{"formula": "Ti3S2Se4", "sg": "P-3m1", "xc": "rVV10", "calculated VBM–CBM gap [eV]": 0.00}
{"formula": "CAS2", "sg": "P-3, No. 147", "xc": "HSE06", "calculated VBM–CBM gap [eV]": 6.82}
{"formula": "Zn5SSe4", "sg": "R3m, No. 160", "case": "-1.2% biaxial strain parallel to (11-20)", "xc": "PBEsol", "calculated VBM–CBM gap [eV]": 1.29, "experiment": "ZnS0.2Se0.8 (P63mc): band gap 2.84 eV (nanostructure, UV-vis absorption edge)"}
{"formula": "BaTaN3", "sg": "Cmcm", "xc": "LAK", "calculated VBM–CBM gap [eV]": 0.44}
{"formula": "Rh4Bi4Se3S", "sg": "R3, No. 146", "case": "ε_[11-20] = +0.8%, uniaxial", "xc": "HISS+SOC", "calculated VBM–CBM gap [eV]": 0.76}
{"formula": "Hf-Zr-Cu compound HfZr4Cu", "sg": "P4/mmm, No. 123", "xc": "LAK", "calculated VBM–CBM gap [eV]": 0.00}
{"formula": "pyrochlore indium pyrosilicate", "xc": "HSE06", "calculated VBM–CBM gap [eV]": 3.71}
{"formula": "Sc-Au-Sn compound ScAu4Sn", "sg": "P6/mmm, No. 191", "xc": "HSE06", "calculated VBM–CBM gap [eV]": 0.00}
{"formula": "K5BrI4", "sg": "I4/mmm, No. 139", "xc": "HSE06", "calculated VBM–CBM gap [eV]": 4.91}
{"formula": "gadolinium carbide (Gd3C)", "sg": "Immm, No. 71", "xc": "HSE06", "calculated VBM–CBM gap [eV]": 0.00}
{"formula": "CuAgZnSiSTe3", "sg": "P1, No. 1", "case": "+0.8% biaxial strain parallel to (001)", "xc": "HSE06", "calculated VBM–CBM gap [eV]": 1.12}
{"formula": "cadmium zinc telluride (Cd3ZnTe4)", "sg": "Amm2, No. 38", "xc": "HSE06", "calculated VBM–CBM gap [eV]": 1.55}
{"formula": "indium gallium aluminum arsenide (In2GaAlAs4)", "sg": "Amm2, No. 38", "xc": "PBEsol", "remark": "doubtful: the gap is so narrow that the bands may be crossed or inverted", "calculated VBM–CBM gap [eV]": 0.13}
{"formula": "barium tantalum niobium fluoride (BaTaNbF6)", "sg": "P312, No. 149", "xc": "HSE06", "calculated VBM–CBM gap [eV]": 0.45}
{"formula": "potassium lithium phosphide (KLi2P)", "sg": "R3m, No. 160", "xc": "M08-HX", "calculated VBM–CBM gap [eV]": 2.42}
{"formula": "magnesium boronitride", "sg": "P4/mmm, No. 123", "xc": "DD-r2SCANH", "calculated VBM–CBM gap [eV]": 1.96}
{"formula": "Ba2HFI2", "sg": "P-4m2, No. 115", "case": "ε_[110] = +0.8%, uniaxial", "xc": "HSE06", "calculated VBM–CBM gap [eV]": 4.47}
{"formula": "rutile germanium oxide", "sg": "P42/mnm, No. 136", "case": "applied [001]–[100] shear of +3%", "xc": "DD-r2SCANH", "calculated VBM–CBM gap [eV]": 4.69, "experiment": "unstrained GeO2 (rutile, P42/mnm): band gap 4.68 eV"}
{"formula": "cesium hexafluoroiodate(V)", "sg": "R-3, No. 148", "case": "-1% biaxial strain parallel to (10-10)", "xc": "evGW0@r2SCAN", "calculated VBM–CBM gap [eV]": 7.36}
{"formula": "Rh-Pt compound Rh4Pt", "sg": "I4/m, No. 87", "case": "fixed Rh4Ni cell", "xc": "PBEsol", "calculated VBM–CBM gap [eV]": 0.00}
{"formula": "La-Ni-Ga compound La2Ni2Ga", "sg": "Immm, No. 71", "xc": "HSE06", "calculated VBM–CBM gap [eV]": 0.00}
{"formula": "zirconium titanium hafnium nitride (ZrTiHfN3)", "sg": "Imm2, No. 44", "case": "fixed ZrTiNbN3 cell", "xc": "r2SCAN", "calculated VBM–CBM gap [eV]": 0.00}
{"formula": "K2AuBr2Cl2", "sg": "Cmmm, No. 65", "case": "ε_biax = -1.5% in the (001) plane, all other strains zero", "xc": "HSE06", "calculated VBM–CBM gap [eV]": 0.00}
{"formula": "Ba4N2HBr", "sg": "R-3m, No. 166", "case": "+1.5% biaxial strain parallel to (0001)", "xc": "LDA", "calculated VBM–CBM gap [eV]": 1.01}
{"formula": "palladium lead fluoride (PdPbF6)", "sg": "R-3, No. 148", "case": "+1% biaxial strain parallel to (0001)", "xc": "r2SCAN", "calculated VBM–CBM gap [eV]": 2.03}
{"formula": "Pt-Cu-Al compound PtCuAl2", "sg": "Cmme, No. 67", "xc": "HSE06", "calculated VBM–CBM gap [eV]": 0.00}
{"formula": "Y-Ru-Al-Sn compound Y3RuAl3Sn2", "sg": "P-62m, No. 189", "case": "fixed Sc3RuAl3Sn2 cell", "xc": "HISS", "calculated VBM–CBM gap [eV]": 0.00}
{"formula": "BaNaN", "sg": "I4mm", "xc": "PBEsol+D3(BJ)", "calculated VBM–CBM gap [eV]": 0.23}
{"formula": "zirconium carbide (Zr3C2)", "sg": "P-3m1, No. 164", "case": "ε_biax = +1.5% in the (11-20) plane, all other strains zero", "xc": "PBEsol", "calculated VBM–CBM gap [eV]": 0.00}
{"formula": "rhodium germanide (RhGe2)", "sg": "Fm-3m, No. 225", "case": "fixed RhSn2 cell", "xc": "OFR2", "calculated VBM–CBM gap [eV]": 0.00}
{"formula": "chalcopyrite CuAlS2", "sg": "I-42d", "xc": "WC", "calculated VBM–CBM gap [eV]": 1.73, "experiment": "band gap 3.5 eV (chalcopyrite, 298 K)"}
{"formula": "Ta-Hf-Mo-Rh compound TaHfMoRh", "sg": "P4mm, No. 99", "case": "fixed TaNbMoRh cell", "xc": "SCAN", "calculated VBM–CBM gap [eV]": 0.00}